[r²SCAN] tetragonal CrB, +4.5% shear strain between [110] and [001]: electronic DOS in a window of about ±0.2 eV centered on the Fermi energy = 0.505 states/eV per atom, energy relative to the unstrained structure = 12.52 meV per atom, σ_shear = 10.82 GPa
[PBEsol] hexagonal NbMo₂N₃ (P6̄, No. 174), +1.5% uniaxial strain along [0001], other dimensions held: electronic DOS in a window of about ±0.2 eV centered on the Fermi energy = 0.792 states/eV per atom, energy relative to the unstrained structure = 3.970 meV per atom, uniaxial stress (tension positive) = 8.206 GPa
[PBE] cubic Ni (Fm3̄m, No. 225): electronic DOS in a window of about ±0.2 eV centered on the Fermi energy = 1.696 states/eV per atom, Fermi velocity averaged over the Fermi surface = 2.828 10⁵ m/s, spin polarisation near the Fermi level = -79.67 %, largest local spin magnetic moment μ_spin = 0.688 Bohr magnetons [expt.: ordered moment 0.6 μB (for Ni, reduced to saturation at 0 K)]
[PBEsol] rhombohedral ordered PbSi₁.₅Ge₁.₅C (R3m, No. 160): electronic DOS in a window of about ±0.2 eV centered on the Fermi energy = 0.211 states/eV per atom
[MS2] rhombohedral NiFe (R3̄m, No. 166): electronic DOS in a window of about ±0.2 eV centered on the Fermi energy = 0.941 states/eV per atom, Fermi velocity averaged over the Fermi surface = 3.558 10⁵ m/s, spin polarisation near the Fermi level = -68.23 %, largest local spin magnetic moment μ_spin = 2.744 Bohr magnetons [expt.: NiFe (alloy, Fm-3m): ordered moment 2.6 μB (for Fe, neutron diffuse scattering)]
[RPBE] Al2Cu (P-3m1): electronic DOS in a window of about ±0.2 eV centered on the Fermi energy = 0.230 states/eV per atom, Fermi velocity averaged over the Fermi surface = 10.60 10⁵ m/s
[PBE] orthorhombic CuNi (Pmmn, No. 59), +1.5% biaxial strain in the (001) plane, other dimensions held: electronic DOS in a window of about ±0.2 eV centered on the Fermi energy = 0.991 states/eV per atom, Fermi velocity averaged over the Fermi surface = 2.319 10⁵ m/s, spin polarisation near the Fermi level = -48.34 %, largest local spin magnetic moment μ_spin = 0.322 Bohr magnetons
[LAK] orthorhombic Sn₂CuIn (Pmma, No. 51): electronic DOS in a window of about ±0.2 eV centered on the Fermi energy = 0.396 states/eV per atom
[PBEsol] monoclinic Nb₂TaCN₂ (C2, No. 5), +3.6% biaxial strain in the (100) plane (remark: doubtful: the k-mesh, or the interpolation on it, may be too coarse): electronic DOS in a window of about ±0.2 eV centered on the Fermi energy = 0.436 states/eV per atom
[LDA] R8 Ge (R-3): electronic DOS in a window of about ±0.2 eV centered on the Fermi energy = 0.156 states/eV per atom
[PBE] RuNbO4 (Cmmm), +2.25% shear strain between [001] and [010]: electronic DOS in a window of about ±0.2 eV centered on the Fermi energy = 0.561 states/eV per atom, spin polarisation near the Fermi level = -45.47 %, largest local spin magnetic moment μ_spin = 0.816 Bohr magnetons, energy relative to the unstrained structure = 1.120 meV per atom, σ_shear = 1.390 GPa
[PBE+D3(BJ)] In4P3Cl3 (P-1), +1% biaxial strain in the (001) plane: electronic DOS in a window of about ±0.2 eV centered on the Fermi energy = 0.370 states/eV per atom, energy relative to the unstrained structure = 0.903 meV per atom, ⟨σ∥⟩ (tension positive) = 0.651 GPa
[PBE] Pt2CuAl (P4/mmm), +3% uniaxial strain along [110], other dimensions held: electronic DOS in a window of about ±0.2 eV centered on the Fermi energy = 0.197 states/eV per atom, Fermi velocity averaged over the Fermi surface = 5.952 10⁵ m/s, energy relative to the unstrained structure = 11.59 meV per atom, uniaxial stress (tension positive) = 8.418 GPa
[LDA] hexagonal ZnSiN₂ (P6̄m2, No. 187): electronic DOS in a window of about ±0.2 eV centered on the Fermi energy = 0.379 states/eV per atom
[PBEsol+D3(BJ)+U] orthorhombic ordered Mg₀.₂₅Cd₀.₅Zn₀.₂₅Te (Pmmm, No. 47), at 3 GPa: electronic DOS in a window of about ±0.2 eV centered on the Fermi energy = 0.359 states/eV per atom
[PBEsol] hexagonal CdLi₂Ge (P6̄m2, No. 187): electronic DOS in a window of about ±0.2 eV centered on the Fermi energy = 0.474 states/eV per atom, Fermi velocity averaged over the Fermi surface = 8.021 10⁵ m/s